Compound	Symmetry	Method	Result	measured
Ga1 Pt2 Sb1	Pmn21, orthorhombic	PET-OMat-S (machine-learned potential)	Voigt–Reuss–Hill shear modulus 39.37 GPa; modulus of elasticity (Hill average) 106.9 GPa	-
ordered Hf0.2Ti0.8N	Immm, orthorhombic	PET-MAD-S 1.6 (machine-learned potential)	Voigt–Reuss–Hill shear modulus 147.3 GPa; modulus of elasticity (Hill average) 367.4 GPa; highest Γ-point phonon frequency of the simulation cell 583.6 cm^-1	Hf0.2Ti0.8N (alloy, Fm-3m): Young's modulus 447 GPa (film, Berkovich nanoindentation)
Mg1 O1	-	PBE+D3(BJ)	Voigt–Reuss–Hill shear modulus 135.5 GPa; modulus of elasticity (Hill average) 314.9 GPa; elastic tensor component C11 319.4 GPa; elastic tensor component C12 73.22 GPa; elastic tensor component C44 144.4 GPa; Poisson's ratio (Voigt–Reuss–Hill average) 0.162	shear modulus 130 GPa (periclase, 298 K), Young's modulus 305 GPa (ceramic), C11 293 GPa (cubic, single crystal, 298 K), C12 95 GPa (periclase, single crystal), C44 156.13 GPa (single crystal, 298 K), Poisson's ratio 0.182 (rock salt, 298 K, Hill average from single-crystal constants, ultrasonic pulse)
ordered Si0.125Ge0.875	P-43m, cubic	PBE	Voigt–Reuss–Hill shear modulus 47.16 GPa; modulus of elasticity (Hill average) 112.9 GPa; ΔH_mix from the Fd-3m end members Si and Ge 9.571 meV per atom; Poisson's ratio (Voigt–Reuss–Hill average) 0.197; calculated Vickers hardness (empirical relation) 7.121 GPa; vL (polycrystal) 5.138 km s⁻¹	-